## TiSnO4 [I-4m2]
MACE-MPA-0 (machine-learned potential) results
volume per atom: 13.0 A^3/atom

## KNaTaNbO6 [F-43m]
PBEsol results
volume per atom: 12.5 A^3/atom

## NaGaSi2O6 clinopyroxene
MACE-MPA-0 (machine-learned potential) results
volume per atom: 10.9 A^3/atom
experiment: volume 10.40 Å³/atom (110 K, diffraction)

## Ba2ZrTiO6 [P4mm]
SevenNet-0 (machine-learned potential) results
volume per atom: 14.5 A^3/atom

## SnSiO4 [Immm]
rigid-ion Morse (force field) results
volume per atom: 10.2 A^3/atom

## CuAg2TeS3Cl [Cm]
AM05 results
volume per atom: 22.9 A^3/atom

## SnS2 [Fd-3m]
PBE results
volume per atom: 24.4 A^3/atom

## L21 FeCo2Ge
PET-OMat-S (machine-learned potential) results
volume per atom: 11.8 A^3/atom